Simulation summary

Calculations on C4H12Br4CuN2 in C2/c (at 6 GPa) with PBEsol+D3(BJ) yield a net spin moment of 0.0 μB/atom.
Calculations on PbCd2S3 in P3m1 with PET-OMAD-S (machine-learned potential) (remark: without LO-TO splitting) yield a maximum zone-center phonon frequency (no LO-TO splitting) of 295 cm-1.
Calculations on CuSr in R-3m (+1.5% isotropic strain within the (0001) plane) with DFT-r2SCAN yield an out-of-plane strain normal to (0001) of -0.899 %.
Calculations on NaCl-type YP with PET-MAD-S 1.6 (machine-learned potential) yield a volume of 23 Å3/atom. Experiment gives YP (Fm-3m) a volume of 22.69 Å³/atom (diffraction).
Calculations on Li5PTe in P4/mmm with DFT (LDA) yield an elastic stiffness coefficient c13 of 25.47 GPa, an elastic stiffness coefficient c33 of 66.46 GPa, an elastic stiffness coefficient c44 of 47.35 GPa, a Poisson's ratio from the Hill-averaged bulk and shear moduli of 0.179, a longitudinal wave velocity of the polycrystalline aggregate of 5.328 km/s and a transverse wave speed cT in a polycrystalline solid of 3.332 km/s.
With DFT-HSE06, we obtain for BiIrSe in P213 (+0.8% uniaxial strain parallel to [111]) a unit cell dimension a of 6.315 Å, a ρ of 12.66 g/cm3, a ⟨dNN⟩ of 2.595 Å, a shortest center-to-vertex distance in the Se coordination polyhedron of 2.544 Å, a maximum first-shell bond length around selenium of 2.734 Å and a mean strain normal to the load axis of -0.212 %. In experiments on unstrained BiIrSe (P213), a = 6.29 Å. In experiments on unstrained BiIrSe (pyrite type, P213), the density is 12.82 g/cm³ (298 K, ordered, X-ray density).
Calculations on CoV7 in Pm-3 with DFT-PBEsol yield a theoretical band-gap energy of 0.0 eV.
Calculations on UKF6 in R-3 with DFT-r2SCAN yield a net spin moment of 0.1 μB/atom.
With DFT-r2SCAN, we obtain for AgSr2O2Cl in R-3m a ρ of 4.358 g/cm3, a ⟨dNN⟩ of 2.341 Å, a unit cell dimension a of 3.988 Å, a c of 29.09 Å and a mean Cl-site bond distance (CN = 6) of 3.140 Å.
With PET-OMat-S (machine-learned potential), we obtain for In6Ti6P2N in C2/m a volume of 19 Å3/atom.
With DFT (LDA), we obtain for Pd4CaO8 in R-3m (in the BaPd4O8 lattice) a theoretical band-gap energy of 0.0 eV.
Calculations on Cd4Sr3Si2 in C2/m with PET-MAD-S 1.6 (machine-learned potential) yield an E_f of -0.4 eV atom⁻¹.
Calculations on SnNb3Ge5 in C2 with MACE-MPA-0 (machine-learned potential) yield a bulk modulus K of 179 GPa.
With DFT-r2SCAN, we obtain for CrO in P42/mmc (-0.8% isotropic strain within the (001) plane) a volume of 11 Å3/atom.
Calculations on TaZnPd6 in P-6m2 with PBEsol+DMFT yield a largest persistent d-electron local moment in the paramagnet of 0.012 μ_B, a max. d-shell μ_inst of 0.700 μ_B and a quasiparticle mass enhancement factor m*/mb of 1.016.
With DFT-PBEsol, we obtain for D022 NbPd3 in I4/mmm (-1.2% biaxial strain in the (001) plane) an optical reflectivity at a wavelength of 589 nm of 54.75 %, a 589 nm refractive index of 4.903, a k (589 nm) of 2.915, a 193 nm refractive index of 0.937 and a k (193 nm) of 2.285.
With DFT-HSE06, we obtain for ZrGeO4 in I-4m2 a bulk modulus K of 194 GPa. In the lab, ZrGeO4 (I41/a) shows a bulk modulus of 238 GPa (high-pressure angle-dispersive powder X-ray diffraction).
With OFR2, we obtain for NiMo2Si2 in C2/m (+2% uniaxial strain along [001], other dimensions held) an electronic density of states near the Fermi level (within about 0.2 eV) of 0.490 states/eV per atom.
With SOGGA, we obtain for Co4WNb5 in P4/mmm an electronic density of states near the Fermi level (within about 0.2 eV) of 1.107 states/eV per atom.
Calculations on C14H12N2S4 in P-1 (at 2 GPa) with r2SCAN+D3(BJ) yield a theoretical minimum direct band gap of 0.848 eV.
With rVV10, we obtain for Si2H4O2SSe in Pc (at 2 GPa) a volume of 13 Å3/atom.
Calculations on Mo5Ti2 in C2/m with HSEsol+SOC yield an electronic density of states near the Fermi level (within about 0.2 eV) of 0.629 states/eV per atom.
Calculations on Pd3IrY2 in R-3m with HISS yield a theoretical band-gap energy of 0.0 eV.
With PET-OMat-S (machine-learned potential), we obtain for Sr2Fe2BiPN in Cm a Voigt–Reuss–Hill shear modulus of 23.50 GPa, a VRH Young's modulus of 58.77 GPa, a Poisson's ratio from the Hill-averaged bulk and shear moduli of 0.251, a longitudinal wave velocity of the polycrystalline aggregate of 3.372 km/s, a transverse wave speed cT in a polycrystalline solid of 1.945 km/s and a θD^el of 234.3 K.
Calculations on MgAg2GeSe3Te in Cm with PET-OMat-S (machine-learned potential) yield a softest optical mode frequency at q = 0 (negative if unstable) of 27.68 cm-1.
With DFT-r2SCAN, we obtain for Ni2Pt3Co2 in I4mm (uniaxially strained by +2.4% along [110], zero transverse strain) a ⟨dNN⟩ of 2.551 Å and a maximum first-shell bond length around cobalt of 2.701 Å.
Calculations on Yb2O2Se in P-3m1 (at 3 GPa) with DFT-r2SCAN yield a θD^el of 379.2 K.
Calculations on TiTaV2O6 in R3 with DFT-HSE06 (remark: doubtful) yield a largest on-site spin moment of 2.531 μ_B.
Calculations on FeRuSrP2 in I-4m2 with HSEsol yield a theoretical band-gap energy of 0.0 eV.
With LAK, we obtain for NiSi in Pmmn (strained +3.6% in shear between [100] and [001]) a theoretical band-gap energy of 0.0 eV. Measurements on unstrained NiSi (Pnma) find a band gap of 0 eV (a metal, no gap).
With rVV10, we obtain for C52H62Si2 in P-1 (at 3 GPa) (remark: doubtful: the cell isn't fully relaxed; without LO-TO splitting) a maximum zone-center phonon frequency (no LO-TO splitting) of 3202 cm-1.
With DFT-PBEsol, we obtain for W5Te8 in C2/m an electronic density of states near the Fermi level (within about 0.4 eV) of 0.560 states/eV per atom.